Task: estimate the r²SCAN+rVV10 result for RuMo7Se16 in No. 1 (no spin).
Answer: average volume per atom 21 Å³ per atom

Q: What does r²SCAN+rVV10 give for CdZn2Te2S in No. 36?
A: The average volume per atom is 27 Å³ per atom.

Q: What does HSE06 give for NaGeTaO5 in C2/c?
A: The average volume per atom is 13 Å³ per atom.
As measured, it has a volume of 12.88 Å³/atom (295 K, diffraction).

Q: What does r²SCAN+rVV10 give for face-centered cubic iridium?
A: The average volume per atom is 14 Å³ per atom.
When it is measured, the volume is 14.15 Å³/atom (diffraction).

Q: What does PBEsol give for Fe3Co4Si in I4/mmm?
A: The average volume per atom is 11 Å³ per atom.

Q: What does r2SCAN give for NiIr16Si15 in No. 8?
A: The average volume per atom is 14 Å³ per atom.

Q: What does r²SCAN+rVV10 give for La2Ni2Te in No. 187?
A: The average volume per atom is 25 Å³ per atom.

Task: estimate the r2SCAN result for ScTi2TaRu4 in P4/mmm.
Answer: average volume per atom 15 Å³ per atom

Q: What does r2SCAN give for Ti6PdGaN2 in Fm-3m?
A: The average volume per atom is 14 Å³ per atom.

Q: What does HSE06 give for CaLa7Y24O48 in No. 148?
A: The average volume per atom is 16 Å³ per atom.

Task: estimate the r2SCAN result for Y3Fe2Si3 in No. 63.
Answer: average volume per atom 19 Å³ per atom

Q: What does r2SCAN give for Ni14Pt2Si16C in No. 1 (no spin)?
A: The average volume per atom is 12 Å³ per atom.